InAl2N3 (space group I-4m2), -4.5% biaxial strain in the (001) plane, other dimensions held by HSE06@PBE → theoretical bandgap energy 3.38 eV
B2 AgSc (space group Pm-3m) by LAK → average volume per atom 21.2 Å3/atom; vs expt.: volume = 19.86 Å³/atom (diffraction)